Formula  Symmetry  System  experiment  Method  Remark  Result
zircon-type CeVO4  -  -  -  DFT-PBE  -  net magnetic moment 0.17 μB per atom
YAu3  Pmmn  -  -  r²SCAN0  -  formation energy -0.74 eV per atom
rock-salt NbC  -  -  -  r²SCAN+D3  -  net magnetic moment 0.00 μB per atom
ZnSb2O6  P4_2/mnm  -  a = 4.653, c = 9.28 Å (single crystal, X-ray diffraction)  BLYP  -  lattice constant a 4.806 Å; lattice constant c 9.507 Å
defect chalcopyrite ZnGa2S4  I-4  structure from r2SCAN relaxation  -  evGW0  -  calculated band gap 4.17 eV
rock-salt KBr  Fm-3m  -  a = 6.598 Å (fcc, 298 K)  DFT-r2SCAN  -  lattice constant a 6.615 Å
diopside (CaMgSi2O6)  C2/c  -  a = 9.743, b = 8.923, c = 5.251 Å (on the paper's own axes)  revTPSS  -  lattice constant a 9.798 Å; lattice constant b 8.931 Å; lattice constant c 5.273 Å; cell angle β 105.90 degrees
marcasite-type OsP2  Pnnm  -  -  HSEsol  -  calculated least direct gap 1.85 eV
α-Ti3AlC2  -  -  bulk modulus 165 GPa (sound velocities)  r²SCAN+D4  -  bulk modulus 171 GPa
YAlO3  Pnma  -  -  vdW-DF-cx  -  elastic constant C33 381 GPa; elastic constant C44 139 GPa; elastic constant C66 161 GPa
laurite (RuS2)  -  -  a = 5.6 Å (pyrite, 298 K, X-ray diffraction)  revPBE+D3  -  lattice constant a 5.570 Å
Sr(NO3)2  Pa-3  -  C44 15.9 GPa (293 K, ultrasonic)  vdW-DF3-opt2  -  elastic constant C33 48.5 GPa; elastic constant C44 20.1 GPa; elastic constant C66 20.1 GPa
1T-NiTe2  -  -  -  r²SCAN+D4  -  spin moment of Ni 0.00 μB
Rb2Cu2TiS4  P4_2/mcm  -  a = 5.605, c = 13.154 Å (153 K, X-ray diffraction)  AM05  -  lattice constant a 5.554 Å; lattice constant c 13.281 Å
AgInTe2  I-42d  -  a = 6.42, c = 12.59 Å (chalcopyrite, 298 K)  LAK  -  lattice constant a 6.686 Å; lattice constant c 13.071 Å
Li2B4O7  I4_1cd  -  -  DFT-r2SCAN  -  bulk modulus 42 GPa
monoclinic CuF2  -  -  formation enthalpy -531 kJ/mol, or -1.83 eV/atom (298 K)  OFR2  -  formation energy -1.55 eV per atom
B2 HfCo  Pm-3m  -  -  RPBE  -  net magnetic moment 0.47 μB per atom
zircon LuVO4  -  -  volume 12.80 Å³/atom (298 K, diffraction)  optB86b-vdW  -  volume 12.8 Å³ per atom
Bi4GeTe7  P-3m1  structure from r2SCAN with the rVV10 vdW correction  band gap 0.21 eV (powder, temperature dependence of resistivity in the intrinsic region)  G₀W₀@r²SCAN  -  calculated band gap 0.99 eV
Pd2Al  Pnma  -  -  DFT-PBE  -  formation energy -0.82 eV per atom
cubic SrTiO3  Pm-3m  -  refractive index 2.38 (cubic perovskite, single crystal, n0); SrTiO3 (phase not stated): size of the birefringence 0.001 (single crystal, 99% 18O-substituted, ferroelectric, approximate low-temperature maximum, zero field, rotating analyzer)  PBE0  of the electrons alone, at long wavelengths  refractive index 2.24; birefringence 0.000
CdSc2S4 thiospinel  -  -  optical gap 2.3 eV (spinel, optical absorption)  AM05  -  calculated least direct gap 0.82 eV
chalcopyrite AgFeSe2  I-42d  -  -  DFT-r2SCAN  -  formation energy -0.32 eV per atom